Calculated properties

r2SCAN meta-GGA predicts that RbCuAm2S4 [Cmcm] has a volume of 24.5 Å³ per atom. r2SCAN meta-GGA predicts that La<sub>2</sub>MgPt<sub>3</sub>Zn<sub>4</sub> [P-4m2] has a bare conduction-electron plasma energy E<sub>p</sub> of 4.11 eV, a smallest eigenvalue of the unscreened plasma frequency tensor of 2.82 eV, an energy of the lowest plasmon mode of 12.26 eV, a −Re(ε)/Im(ε) at a wavelength of 633 nm of 0.65, a solar absorptance of an opaque sample of 36 % and a daylight transmittance of a 10 nm film of 36 %. r²SCAN+rVV10 gives RbAgTeCl<sub>6</sub> [P312] an energy above the convex hull of 55 meV per atom, an E<sub>coh</sub> of 2.69 eV/atom, a crystal density of 3.11 g/cm3 and a SOC-corrected formation energy of -1.089 eV/atom. r²SCAN+rVV10 predicts that Ce2Y2CI5 [C2/m] has a magnetization M of 0.00 μB/atom. r²SCAN+rVV10 shifted to the HSE06 gap predicts that K<sub>2</sub>Pd<sub>3</sub>PtSe<sub>6</sub> [R-3m] has a calculated absorption onset energy minus bandgap of 0.19 eV, an optical absorption edge at 10 μm⁻¹ (direct transitions only) of 2.08 eV, an optical absorption coefficient for vertical transitions at a wavelength of 589 nm of 12 per μm and an ideal solar conversion efficiency of a 0.5 micron thick PV cell without phonon-assisted absorption of 22.9 %. r2SCAN meta-GGA gives Ba<sub>3</sub>CaSb<sub>2</sub>O<sub>6</sub> [P-3m1] a density of states at the Fermi level with spin-orbit coupling of 0.26 per eV per atom. r2SCAN meta-GGA gives CaLa<sub>2</sub>Pt<sub>2</sub> [P4/mbm] an interband contribution to ε<sub>2</sub> at 0.5 eV of 63, an interband contribution to ε<sub>2</sub> at 0.75 eV of 45, an interband contribution to ε<sub>2</sub> at 1 eV of 38, an interband contribution to ε<sub>2</sub> at 1.25 eV of 29, an interband contribution to ε<sub>2</sub> at 1.5 eV of 24 and an interband contribution to ε<sub>2</sub> at 2 eV of 9.9. r2SCAN meta-GGA predicts that SrPt<sub>6</sub>Ga<sub>4</sub> [P-6m2] has an interband contribution to ε<sub>2</sub> at 0.5 eV of 76, an interband contribution to ε<sub>2</sub> at 0.75 eV of 53, an interband contribution to ε<sub>2</sub> at 1 eV of 26, an interband contribution to ε<sub>2</sub> at 1.25 eV of 23, an interband contribution to ε<sub>2</sub> at 1.5 eV of 27 and an interband contribution to ε<sub>2</sub> at 2 eV of 19. r2SCAN meta-GGA gives ScTaCoRu [F-43m] an avg. Bader vol. (Sc) of 9.5 Å³, an avg. Bader vol. (Ta) of 15.4 Å³, an avg. Bader vol. (Co) of 15.4 Å³ and an avg. Bader vol. (Ru) of 21.4 Å³. r2SCAN meta-GGA predicts that PrCoSi [P4/nmm] has a zz component of the Co electric-field-gradient tensor in its principal axis system of -5.04 ×10²¹ V/m², a Co quadrupolar asymmetry parameter η<sub>Q</sub> of 0.70, an abs(C<sub>Q</sub>) for Co of 51.2 MHz, a highest nuclear quadrupole resonance frequency of cobalt of 10.4 MHz, a zz component of the Si electric-field-gradient tensor in its principal axis system of 1.20 ×10²¹ V/m² and a Si quadrupolar asymmetry parameter η<sub>Q</sub> of 0.31. r2SCAN meta-GGA predicts that V<sub>3</sub>Fe [P4/mmm] has an iron site moment of 1.83 μB. r²SCAN+U gives KMgUBr6 [P-31c] a magnetization M of 0.33 μB/atom. r2SCAN meta-GGA gives CuAu<sub>14</sub>Al [Amm2] a ħω_p of 6.75 eV, an rms Fermi velocity ⟨v_F²⟩^(1/2) of 10.3 ×10⁵ m/s, an interconnect figure of merit ρλ of 11.7 ×10⁻¹⁶ Ω m², a min. plasma freq. of 6.55 eV, a maximum plasma frequency of 7.01 eV and a ρλ product along the best axis of 10.9 ×10⁻¹⁶ Ω m². r2SCAN meta-GGA gives KAu(NO<sub>3</sub>)<sub>4</sub> [P2<sub>1</sub>/c] a Bader partial charge averaged over K sites of 0.91 e, a Bader partial charge averaged over Au sites of 1.32 e, a Bader partial charge averaged over N sites of 0.90 e and a Bader partial charge averaged over O sites of -0.49 e. r²SCAN+U gives Ni(NO3)2 [Pa-3] an O quadrupolar asymmetry parameter η<sub>Q</sub> of 0.60, an abs(C<sub>Q</sub>) for O of 13.4 MHz and a highest nuclear quadrupole resonance frequency of oxygen of 3.77 MHz. r²SCAN + spin-orbit coupling predicts that Ca<sub>6</sub>Sn<sub>2</sub>NH [Fm-3m] has a VB split-off energy of 0.29 eV, a valence-band spin splitting of 0.00 meV, a spin-splitting coefficient α<sub>VB</sub> of 0.00 eV Å, a conduction-band spin splitting of 0.00 meV and a conduction-band spin-splitting constant α of 0.00 eV Å. r²SCAN+rVV10 predicts that K4BiPu3S8 [R-3m] has an avg. Bader vol. (K) of 20.9 Å³, an avg. Bader vol. (Bi) of 22.3 Å³, an avg. Bader vol. (Pu) of 20.8 Å³ and an avg. Bader vol. (S) of 32.5 Å³. r2SCAN meta-GGA predicts that LaMg<sub>2</sub>Pd<sub>4</sub>Al [R-3m] has a resistivity × MFP, worst axis of 18.0 ×10⁻¹⁶ Ω m². r2SCAN meta-GGA gives Y<sub>2</sub>Pt<sub>4</sub>AgGe<sub>3</sub> [P-4m2] a Bader partial charge averaged over Y sites of 1.86 e, a Bader partial charge averaged over Pt sites of -1.08 e, a Bader partial charge averaged over Ag sites of -0.08 e and a Bader partial charge averaged over Ge sites of 0.23 e. r²SCAN+rVV10 gives Na2HgPdCl6 [P1] a Bader partial charge averaged over Na sites of 0.89 e, a Bader partial charge averaged over Hg sites of 0.89 e, a Bader partial charge averaged over Pd sites of 0.71 e and a Bader partial charge averaged over Cl sites of -0.56 e. r²SCAN+rVV10 predicts that (C<sub>4</sub>H<sub>6</sub>O<sub>2</sub>N<sub>2</sub>)(C<sub>4</sub>H<sub>4</sub>O<sub>4</sub>) [P-1] has an E<sub>form</sub> of -0.56 eV/atom. r2SCAN meta-GGA predicts that VMn<sub>3</sub>Ga<sub>2</sub>C<sub>2</sub> [P3m1] has an E<sub>form</sub> of -0.27 eV/atom. r2SCAN meta-GGA gives Sc<sub>4</sub>Np<sub>4</sub>O<sub>11</sub> [Pm] a m<sub>e</sub>* at 15° from [10−1] of 0.67 m_e, a m<sub>e</sub>* at 13° from [101] of 2.8 m_e and a m<sub>e</sub>* along b of 14 m_e. r2SCAN meta-GGA predicts that Ca2AgZn3Sn4 [P-4m2] has a bare conduction-electron plasma energy E<sub>p</sub> of 4.42 eV, a smallest eigenvalue of the unscreened plasma frequency tensor of 2.45 eV, an energy of the lowest plasmon mode of 12.33 eV, a solar absorptance of an opaque sample of 41 %, a daylight transmittance of a 10 nm film of 19 % and a width of the hyperbolic region of 0.23 eV. r²SCAN+rVV10 gives Fr3Cu3As2 [R-3m] a closest Cu–As contact distance of 2.32 Å, a closest Fr–As contact distance of 3.71 Å and a closest Fr–Cu contact distance of 3.72 Å. r2SCAN meta-GGA predicts that La<sub>6</sub>CoRu [R-3] has a closest La–Co contact distance of 2.78 Å and a closest La–Ru contact distance of 2.83 Å. When GaS (3-layer polytype, R3m) is measured, the band gap is 2.53 eV (nanostructure, optical). r2SCAN meta-GGA gives GaS [R3m] a r2SCAN band gap without spin-orbit coupling of 1.91 eV. HSE06 hybrid DFT gives CaV<sub>2</sub>(PO<sub>4</sub>)<sub>3</sub> [C2] a calculated band-gap energy of 1.74 eV. r2SCAN meta-GGA predicts that Li<sub>3</sub>IrH<sub>4</sub> [Cmcm] has a m<sub>e</sub>* (DOS) of 0.56 m_e, a CB effective density of states at 300 K of 1.1e+19 cm⁻³, an energy difference between the first and second conduction bands of 0.35 eV, an effective hole mass of 0.28 m_e, a m*<sub>DOS</sub>,h of 6.8 m_e and a hole effective density of states (Nv) at 300 K of 4.5e+20 cm⁻³. r²SCAN+rVV10 shifted to the HSE06 gap gives C<sub>6</sub>H<sub>12</sub>Cl<sub>2</sub>MnN<sub>4</sub>O<sub>2</sub> [P2<sub>1</sub>/c] a n<sub>∞</sub> of 1.63, an electronic contribution to the dielectric constant of 2.65, a refractive index at 589 nm of 1.65, a long-wavelength refractive-index anisotropy of 0.079, a Δn(589 nm) of 0.084 and an Abbe no. of 51. r2SCAN meta-GGA predicts that CoIr<sub>3</sub> [Pmmm] has a G of 189 GPa, an elastic modulus of 474 GPa, a Poisson's ratio ν of 0.25, a crystal density of 19.6 g/cm3, a bulk modulus of elasticity of 320 GPa and a universal anisotropy index A^U of 0.44. r²SCAN shifted to the HSE06 gap predicts that SrLaCu<sub>2</sub>AmO<sub>6</sub> [I4mm] has a n<sub>∞</sub> of 2.43, an electronic contribution to the dielectric constant of 5.92, a refractive index at 589 nm of 2.74, a long-wavelength refractive-index anisotropy of 0.467, a Δn(589 nm) of 0.778 and an optical absorption edge at 1 μm⁻¹ (direct transitions only) of 2.47 eV.